DFT results

At the OFR2 level, cubic Cu<sub>3</sub>AsS<sub>4</sub> (#215) shows a mean atomic volume of 18 A^3/atom. Experiment gives Cu3AsS4 (Pmn21) a volume of 18.46 Å³/atom (diffraction).